HSEsol gives the (100) face of Cd4HgSe5 (space group I-4m2) (film 8.6 angstroms in thickness) a calculated energy band gap of 1.88 eV.
HSE06 predicts that Mg2ZnSi (space group Amm2) has a calculated energy band gap of 0.00 eV.
r2SCAN+SOC predicts that the (110) face of Nb3In (space group P4/mmm) (film 4.8 angstroms in thickness) has a calculated energy band gap of 0.00 eV. In the lab, bulk Nb3In (Pm-3n) shows a band gap of 0 eV (a metal, no gap).
r²SCAN gives the (10-10) face of ZrPtSi (space group P63mc) (film 10.9 angstroms in thickness) a calculated energy band gap of 0.00 eV.
HSE06 gives the (001) face of TaIr2 (space group I41/amd) (film 12.0 angstroms in thickness) a calculated energy band gap of 0.00 eV.
PBEsol gives VCo2B4 (space group Immm) a calculated energy band gap of 0.00 eV.
HSE06 predicts that a (100) film of RuCuAl4 (about 12 Å thick, with In for the outermost Al) has a calculated energy band gap of 0.00 eV.
HSE06 gives LiLuF4 (space group I41/a) a calculated energy band gap of 9.96 eV. As measured, LiLuF4 (I41/a) has a band gap of 10.4 eV (scheelite, single crystal).
HSE06 predicts that double perovskite MgLa2RhO6 has a calculated energy band gap of 1.49 eV.
HISS gives the (100) surface of NaLi2CrO4 (space group I-42m) (12.5 Å film) a calculated energy band gap of 2.93 eV.
HSE12s gives Na3GaH6 (space group Fm-3m) a calculated energy band gap of 1.86 eV.
v2-sregTM predicts that a (001) film of HfAg (about 13 Å thick, with Zr for the outermost Hf) has a calculated energy band gap of 0.00 eV.
HSE06 predicts that the (001) face of Ag2TeO3 (space group P21/c) (film 3.6 angstroms in thickness) has a calculated energy band gap of 3.12 eV.
r²SCAN gives the (110) face of Ta2Ir2AlSb (space group I-42d) (film 10.7 angstroms in thickness) a calculated energy band gap of 0.00 eV.
HSE06 predicts that the (100) face of TiPd2Sn (space group I4/mmm) (film 6.4 angstroms in thickness) has a calculated energy band gap of 0.00 eV.
r2SCAN+SOC predicts that the (010) face of Zr2TiN (space group Immm) (film 8.1 angstroms in thickness) has a calculated energy band gap of 0.00 eV.
SCAN+rVV10 predicts that FeSbSe (space group P21/c) has a calculated energy band gap of 0.69 eV.
LDA predicts that Mg2La8In (space group C2/m) has a calculated energy band gap of 0.00 eV.
HISS predicts that the (11-20) surface of MgB (space group R-3m) (9.4 Å film) has a calculated energy band gap of 0.00 eV.
LDA gives the (101) face of Ag2HgI4 (space group I-42m) (film 5.7 angstroms in thickness) a calculated energy band gap of 2.00 eV. Experiment gives Ag2HgI4 (I-4) a band gap of 2.45 eV (nanostructure, diffuse reflectance).
revM11 gives CsPbIBr2 (space group Cmc21) a calculated energy band gap of 8.22 eV.
PBEsol+DMFT predicts that LuCuCoP2 (space group F222) has a calculated energy band gap of 0.00 eV.
PBEsol+DMFT predicts that Fe10GaSn5 (space group Immm) has a calculated energy band gap of 0.00 eV.
HSE06 gives the (100) surface of Hf2Ga2Al (space group Fdd2) (7.0 Å film) a calculated energy band gap of 0.00 eV.
WC predicts that Rb2Pd3S4 (space group Fddd) has a calculated energy band gap of 1.20 eV.
HSE12s gives a thin (10-10)-oriented layer of Mg3Y3Ir2Au (film thickness ~13 Å, plane indexed on the ordered lattice, La replacing the outermost Y atoms) a calculated energy band gap of 0.00 eV.
LDA predicts that the (001) face of scheelite-type LiBiF4 (film 8.4 angstroms in thickness) has a calculated energy band gap of 4.29 eV.
evGW0@PBEsol gives Zn2Al3GaSe8 (space group R-3m) a calculated energy band gap of 1.55 eV.
rMS-RPBEl gives LaY2In (space group I-4m2) a calculated energy band gap of 0.00 eV.
PBEsol+DMFT predicts that Ti2CrMnO8 (space group Cm) has a calculated energy band gap of 0.00 eV.
optPBE-vdW predicts that the (110) face of ScNbP (space group Pnma) (film 9.4 angstroms in thickness) has a calculated energy band gap of 0.00 eV.
PBEsol predicts that the (101) face of NbW4Mo5 (space group P4/mmm) (film 9.3 angstroms in thickness) has a calculated energy band gap of 0.00 eV.